orthorhombic platinum silicide by DFT (r2SCAN) → slope of wavenumber versus pressure for the highest mode at the Brillouin zone centre 2.36 cm⁻¹ per GPa, −∂ln ω/∂ln V of the highest-frequency phonon at Γ 1.07, pressure-induced shift rate of the highest-frequency Raman peak 2.14 cm⁻¹ per GPa, lowest mode Grüneisen parameter among Γ-point phonons above 50 cm⁻¹ 0.98, bulk modulus under hydrostatic pressure 188 GPa, highest Γ-point phonon frequency without LO–TO splitting 412 cm^-1
CF-type monocalcium aluminate by DFT (r2SCAN) → slope of wavenumber versus pressure for the highest mode at the Brillouin zone centre 3.40 cm⁻¹ per GPa, −∂ln ω/∂ln V of the highest-frequency phonon at Γ 0.88, pressure-induced shift rate of the highest-frequency Raman peak 3.82 cm⁻¹ per GPa, lowest mode Grüneisen parameter among Γ-point phonons above 50 cm⁻¹ 0.86, bulk modulus under hydrostatic pressure 205 GPa, highest Γ-point phonon frequency without LO–TO splitting 796 cm^-1
Ti3Re2Ge3 in P63/mcm by DFT-PBEsol → slope of wavenumber versus pressure for the highest mode at the Brillouin zone centre 3.35 cm⁻¹ per GPa, −∂ln ω/∂ln V of the highest-frequency phonon at Γ 1.89, pressure-induced shift rate of the highest-frequency Raman peak 3.11 cm⁻¹ per GPa, lowest mode Grüneisen parameter among Γ-point phonons above 50 cm⁻¹ 0.13, bulk modulus under hydrostatic pressure 193 GPa, highest Γ-point phonon frequency without LO–TO splitting 341 cm^-1
MnP-type nickel monosilicide by DFT (r2SCAN) → slope of wavenumber versus pressure for the highest mode at the Brillouin zone centre 3.33 cm⁻¹ per GPa, −∂ln ω/∂ln V of the highest-frequency phonon at Γ 1.43, pressure-induced shift rate of the highest-frequency Raman peak 3.33 cm⁻¹ per GPa, lowest mode Grüneisen parameter among Γ-point phonons above 50 cm⁻¹ 1.07, bulk modulus under hydrostatic pressure 177 GPa, highest Γ-point phonon frequency without LO–TO splitting 414 cm^-1; vs experimental value: NiSi (Pnma): highest zone-centre phonon 398 cm⁻¹ (film, Raman scattering at room temperature)
vanadium pentoxide (V₂O₅) in P2₁/c by r2SCAN+U → slope of wavenumber versus pressure for the highest mode at the Brillouin zone centre -2.27 cm⁻¹ per GPa, −∂ln ω/∂ln V of the highest-frequency phonon at Γ -0.04, pressure-induced shift rate of the highest-frequency Raman peak -2.27 cm⁻¹ per GPa, lowest mode Grüneisen parameter among Γ-point phonons above 50 cm⁻¹ -0.47, bulk modulus under hydrostatic pressure 21 GPa, highest Γ-point phonon frequency without LO–TO splitting 1080 cm^-1; vs experimental value: V2O5 (layered V2O5 (PDF 41-1426), Pmmn): highest zone-centre phonon 996 cm⁻¹ (powder, operando Raman spectroscopy)
Al3 Be2 Mn2 Rh5 Se16 in P2/m by DFT (r2SCAN) → slope of wavenumber versus pressure for the highest mode at the Brillouin zone centre 10.95 cm⁻¹ per GPa, −∂ln ω/∂ln V of the highest-frequency phonon at Γ 2.29, pressure-induced shift rate of the highest-frequency Raman peak 10.95 cm⁻¹ per GPa, lowest mode Grüneisen parameter among Γ-point phonons above 50 cm⁻¹ -0.50, bulk modulus under hydrostatic pressure 85 GPa, highest Γ-point phonon frequency without LO–TO splitting 407 cm^-1
Al3 Be2 Ir5 Mn2 Se16 in P2/m by DFT (r2SCAN) → slope of wavenumber versus pressure for the highest mode at the Brillouin zone centre 10.50 cm⁻¹ per GPa, −∂ln ω/∂ln V of the highest-frequency phonon at Γ 2.32, pressure-induced shift rate of the highest-frequency Raman peak 10.50 cm⁻¹ per GPa, lowest mode Grüneisen parameter among Γ-point phonons above 50 cm⁻¹ -0.60, bulk modulus under hydrostatic pressure 88 GPa, highest Γ-point phonon frequency without LO–TO splitting 398 cm^-1
Co3 Ge2 in Pnma by DFT (r2SCAN) → slope of wavenumber versus pressure for the highest mode at the Brillouin zone centre 3.91 cm⁻¹ per GPa, −∂ln ω/∂ln V of the highest-frequency phonon at Γ 1.82, pressure-induced shift rate of the highest-frequency Raman peak 3.91 cm⁻¹ per GPa, lowest mode Grüneisen parameter among Γ-point phonons above 50 cm⁻¹ 0.85, bulk modulus under hydrostatic pressure 161 GPa, highest Γ-point phonon frequency without LO–TO splitting 346 cm^-1
Cr2 Ge3 Ti3 in P6₃/mcm by DFT (r2SCAN) → slope of wavenumber versus pressure for the highest mode at the Brillouin zone centre 3.96 cm⁻¹ per GPa, −∂ln ω/∂ln V of the highest-frequency phonon at Γ 1.41, pressure-induced shift rate of the highest-frequency Raman peak 3.71 cm⁻¹ per GPa, lowest mode Grüneisen parameter among Γ-point phonons above 50 cm⁻¹ -0.47, bulk modulus under hydrostatic pressure 116 GPa, highest Γ-point phonon frequency without LO–TO splitting 325 cm^-1